Computed values

MACE-MPA-0+D3(BJ) (machine-learned potential) gives In4N12ScY7 (I4/mmm, No. 139) a formation enthalpy of -1.19 eV atom⁻¹.
LDA predicts that the (11-20) surface of AlNaSSe (R3m, No. 160) (5.4 Å slab) has an average nearest-neighbour interatomic distance of 2.418 Å, a vertical distance between the film's topmost and bottommost nuclei of 4.204 Å and a smallest interatomic separation of 2.209 Å.
r2SCAN predicts that a Ta_Ti center (site 1 of 4) in ordered TiSi0.5Ge0.5 (P2_1/m, No. 11) (sublattice concentration 1/16) has a N(E) within ~0.4 eV of EF of 0.418 states/eV per atom.
In the lab, bulk GaLaO3 (Pnma) shows a band gap of 4.4 eV. PBE gives the (11-20) surface of rhombohedral GaLaO3 (8.4 Å slab) a computed direct gap Eg,dir of 2.660 eV.